Compound, Space group, System, Method, Cell volume per atom [A^3/atom], expt.
GaAl2Zn6V3, C2/m, -, r2SCAN+SOC, 13.7, -
TaHf3C4, Pmmm, -, PET-OMAD-S (machine-learned potential), 11.8, -
ilmenite-type ZnSnO3, R-3, +1.2% uniaxial strain along [0001], optB88-vdW, 11.8, -
tetragonal strontium titanium oxide, -, -, PET-MAD-S 1.6 (machine-learned potential), 11.9, volume 11.84 Å³/atom (diffraction)
PbPtAl2Sr, I4mm, -, DFT-r2SCAN, 23.0, -
PtLiRbF6, P312, -, SOGGA, 16.4, -
Al3AsSb2, P3m1, under 2 GPa, optB86b-vdW, 26.7, -
TaWNb2P4, Fmm2, -, r2SCAN+SOC, 15.5, -